When Pb₂O₃ (P2₁/c) is calculated with hybrid DFT (HSE06), the energy of formation is -0.9 eV/atom. Experiment gives it a formation enthalpy of -491.7 kJ/mol (298 K). We ran DFT-PBEsol on α-GeS and found that its energy of formation is -0.3 eV/atom. Experiment gives it a formation enthalpy of -69 kJ/mol (298 K). We ran DFT-PBE on La3LuSe6 (Pnnm) and found that its energy of formation is -2.0 eV/atom. We ran RPBE on chalcopyrite AlCuSe₂ and found that its energy of formation is -0.6 eV/atom. When NiSO₄ (Cmcm) is calculated with DFT-PBEsol, the energy of formation is -1.2 eV/atom. Experimentally, it has a formation enthalpy of -873 kJ/mol (powder, 298.15 K, calorimetry). We ran revTPSS on galena (PbS) and found that its energy of formation is -0.5 eV/atom. As measured, it has a formation enthalpy of -100.4 kJ/mol (298 K). We ran RPBE on Zn2PN3 (Cmc21) and found that its energy of formation is -0.2 eV/atom. We ran rVV10 on α-PbCsCl₃ and found that its energy of formation is -1.7 eV/atom. We ran r2SCANh on rhombohedral SbI3 (R-3) and found that its energy of formation is -0.4 eV/atom. When SbI3 (R-3) is measured, the formation enthalpy is -100.4 kJ/mol (hexagonal, 298 K). When TaTlS₃ (Pnma) is calculated with MS2, the energy of formation is -0.8 eV/atom. We ran MACE-MPA-0 (a learned potential that was trained on PBE), at its own relaxed structure and not DFT's on rutile-type IrO₂ and found that its energy of formation is -0.7 eV/atom. When it is measured, the formation enthalpy is -241.5 kJ/mol (298 K). When AlTi₃C₂ MAX phase is calculated with DFT-PBE, the energy of formation is -0.8 eV/atom.